Simulation summary

Si$_{5}$CSn$_{4}$ [R3m]
functional: PET-OMat-S (machine-learned potential)
volume: 24 Å^3/atom

GaAg [Pm-3m]
functional: rSCAN
volume: 17 Å^3/atom
measured: volume 15.94 Å³/atom (diffraction)

chalcopyrite SnZnAs$_{2}$, +2.4% [110] uniaxial strain
functional: hybrid DFT (HSE06)
average transverse strain: -0.578 %

Fe$_{3}$B [I-42m], under biaxial strain of -2.4% in the (100) plane
functional: MVS
net spin moment: 1.7 Bohr magnetons per atom

C$_{26}$H$_{17}$I$_{2}$NO$_{4}$ [P-1]
functional: SevenNet-l3i5+D3(BJ) (machine-learned potential)
min. optical phonon freq. at Γ (imag. as negative): 20.39 cm-1

InNi$_{2}$Gd$_{2}$ [P4/mbm]
functional: PET-OMat-S (machine-learned potential)
volume: 21 Å^3/atom

In$_{8}$P$_{3}$Sb$_{5}$ [Cm], ordered, space group Cm, 46% unlike pairs
functional: DFT-PBEsol
E − E(Cm order, 54% unlike pairs): 15.01 meV/atom

GaBP2 [P3m1], +0.8% biaxial strain in the (11-20) plane
functional: DFT (r2SCAN)
volume: 16 Å^3/atom

Rb2TeCl4Br2 [I4/mmm], -0.8% uniaxial strain along [110]
functional: hybrid DFT (HSE06)
conduction-band effective mass: 0.56 m0

Zn$_{4}$SSe$_{3}$ [Pmm2]
functional: DFT-PBEsol
conduction-band effective mass: 0.11 m0

Heusler Co2MnGa [Fm-3m], -2.4% uniaxial strain along [110]
functional: MGGAC
net spin moment: 1.1 Bohr magnetons per atom
measured: unstrained Co2MnGa (L21 full Heusler, Fm-3m): saturation moment per atom 1 μB (single crystal, SQUID magnetometry)

UCs$_{2}$Se$_{4}$ [I4/mmm]
functional: DFT-PBEsol
harmonic average of the effective mass of holes over crystal directions: 0.602 m0
shear modulus (VRH average): 11.03 GPa
E$_{VRH}$: 29.03 GPa
elastic stiffness coefficient c$_{11}$: 82.97 GPa
elastic stiffness coefficient c$_{12}$: 9.40 GPa

CsCl-type TiNi
functional: hybrid DFT (HSE06)
formation energy: -0.3 eV atom⁻¹
measured: formation enthalpy -67 kJ/mol, or -0.347 eV/atom (B2)

open-framework Si (Si24)
functional: DFT-PBEsol
calculated band gap: 0.4 eV
measured: band gap 1.35 eV (Si24, quasi-direct)

Zn$_{3}$Cd$_{2}$Se$_{5}$ [I-4m2], ε$_{biax}$ = +3.6% in the (001) plane, all other strains zero
functional: r²SCAN+D3(BJ)
conduction-band effective mass: 0.10 m0

AlNiPdHf [F-43m]
functional: DFT-PBEsol
remark: without LO-TO splitting
highest-frequency Γ mode without LO–TO splitting: 259 cm-1

Mg$_{5}$CaSe$_{6}$ [C2/m], under biaxial strain of -0.8% in the (100) plane
functional: HSEsol
calculated band gap: 3.0 eV

Y$_{2}$NBi [P4/nmm]
functional: PET-MAD-S 1.6 (machine-learned potential)
B$_{0}$: 72 GPa

Sr2ZnN2O8 [C2/m]
functional: hybrid DFT (HSE06)
volume: 13 Å^3/atom

Ga$_{2}$Al$_{2}$Ca$_{2}$Ba [R-3m]
functional: PET-OMat-S (machine-learned potential)
min. optical phonon freq. at Γ (imag. as negative): 66.37 cm-1

PbSi5Ge6 [P3m1]
functional: TASK
calculated band gap: 0.0 eV

TaY$_{2}$P$_{3}$O [Immm]
functional: hybrid DFT (HSE06)
min. optical phonon freq. at Γ (imag. as negative): -114.0 cm-1

GaInMn$_{2}$ [P4/mmm]
functional: DFT-PBEsol
remark: without LO-TO splitting
highest-frequency Γ mode without LO–TO splitting: 249 cm-1

Al$_{3}$Mn [P4$_{2}$/mnm], under biaxial strain of +1.6% in the (001) plane
functional: PBEsol+SOC
net spin moment: 0.2 Bohr magnetons per atom